Calculated properties

C12H12Te4 (space group C2/m), at 4.5 GPa; v2-sregTM; calculated VBM–CBM gap: 0.4 eV
TaW7 (space group #71); HSE06; calculated VBM–CBM gap: 0.0 eV
Na2CdSiSe4 (space group #121); PBE0; calculated VBM–CBM gap: 2.8 eV
Mg5BeNiS8 (space group #71); HSE06; calculated VBM–CBM gap: 1.1 eV
In2S3 (space group R-3c), -1% uniaxial strain along [11-20]; HSE06; calculated VBM–CBM gap: 1.5 eV; vs experimental value: unstrained In2S3 (I41/amd): band gap 2.12 eV (powder, optical characterisation)
Ti4CuNi (space group #123), under 4 GPa pressure; PBEsol; calculated VBM–CBM gap: 0.0 eV
MnFe2CoNi2 (space group Pmmm); PBEsol+DMFT; calculated VBM–CBM gap: 0.0 eV
rock-salt TiC (space group Fm-3m); PBEsol; calculated VBM–CBM gap: 0.0 eV
Rb2RuF6 (space group P-3m1); PBEsol; calculated VBM–CBM gap: 0.0 eV
ScGa2Al4P7 (space group #44); HSE06; calculated VBM–CBM gap: 1.9 eV
Sr2RuS4 (space group #139), under 2 GPa pressure; WC; calculated VBM–CBM gap: 0.0 eV
In7P5As2 (space group #119); B1WC (remark: doubtful: the k-mesh, or the interpolation on it, may be too coarse); calculated VBM–CBM gap: 0.9 eV